With B3LYP, we obtain for a neutral selenium vacancy defect (next to 1 Cu, 1 Hf and 2 In) in copper indium hafnium selenide CuInHfSe$_{4}$ (Imma, no. 74) (28-atom cell) a calculated largest gap near E$_{F}$ of 0.705 eV and a calculated HOMO-LUMO gap of 0.705 eV. Calculations on palladium replacing silicon (site 2 of 2) in orthorhombic iron disilicide (1 in 16) with HSE06 yield a calculated largest gap near E$_{F}$ of 0.714 eV and a calculated HOMO-LUMO gap of 0.714 eV. In experiments on undoped FeSi2 (beta (orthorhombic), Cmce), the band gap is 0.81 eV (single crystal, 4 K, optical transmission).